Task: estimate the MACE-MPA-0 (machine-learned potential) result for the Ba-Zn-Au compound Ba$_2$ZnAu (P3m1, No. 156).
Answer: volume 42.0 Å³ per atom

Q: What does r2SCAN give for A15 Nb3Sn (Pm-3n)?
A: The density of states within about 0.2 eV of the Fermi level is 1.428 states/eV per atom.

Q: What does MS-B86bl give for the iridium platinum silicide IrPt$_3$Si$_8$ (Pm$\bar{3}$m, No. 221)?
A: The density of states within about 0.4 eV of the Fermi level is 0.153 states/eV per atom.

Task: estimate the HSEsol result for the W-V compound WV (Pm$\bar{3}$m, No. 221).
Answer: density of states within about 0.2 eV of the Fermi level 0.675 states/eV per atom and mean Fermi velocity 6.842 10⁵ m/s

Q: What does r2SCAN give for Pb7Si3C4 (R3m)?
A: The volume is 22.5 Å³ per atom.

Task: estimate the vdW-DF2 result for ScSbNi$_2$O$_6$ (R3, No. 146) (-1.5% biaxial strain in (11$\bar{2}$0), no Poisson relaxation) (remark: not the ground state).
Answer: largest spin moment on one atom 1.579 μB
When ScSbNi2O6 (R3) is measured, the ordered moment is 1.87 μB (for Ni, in a helical model with equal moments, at 1.7 K, by neutron diffraction, on a powder).

Q: What does HSE06 give for CuPS$_3$ (P4$_2$/mnm, No. 136) (+2.4% [001] uniaxial strain)?
A: The computed smallest direct gap is 2.394 eV.
In the lab, unstrained CuPS3 (P42/mnm) shows a band gap of 2.2 eV (298 K, UV-vis diffuse reflectance).

Task: estimate the MS1 result for the hafnium tungsten niobium silicide HfW$_2$NbSi$_4$ (Pmm2, No. 25) (remark: doubtful: it includes the strain energy of another functional's geometry).
Answer: energy of formation -0.08 eV per atom